Calculated properties

ZnGaSbTe (P1) was studied in DFT-HSE06, where its computed least direct gap equals 1.34 eV.

Within DFT-HSE06, barium orthothiophosphate (R-3m, no. 166) is found to have a computed least direct gap of 2.70 eV.

Tl2AgAlF6 (Fm-3m, no. 225) was studied in DFT-HSE06, where its computed least direct gap equals 4.91 eV.

GdInF6 (R-3, no. 148) was studied in DFT-r2SCAN, where its computed least direct gap equals 6.32 eV.

Within DFT-PBE, demartinite (potassium silicofluoride) (P63mc, no. 186) is found to have a computed least direct gap of 7.17 eV. In experiments on K2SiF6 (Fm-3m), the optical gap is 9.6 eV (powder, 7.3 K, exciton peak in synchrotron VUV luminescence excitation spectrum).

Within vdW-DF-cx, AuTeI (P21/c, no. 14) is found to have a computed least direct gap of 0.63 eV. As measured, AuTeI (P21/c) has an optical gap of 0.9 eV (approximate value, spectral reflectance).

SrPbCu2O4 (Imm2, no. 44) was studied in DFT-HSE06, where its computed least direct gap equals 1.72 eV.

NaLiThN2 (P-3m1) was studied in HSE06+D3, where its computed least direct gap equals 3.28 eV, its density equals 7.07 g/cm³ and its energy above competing phases equals 7 meV/atom.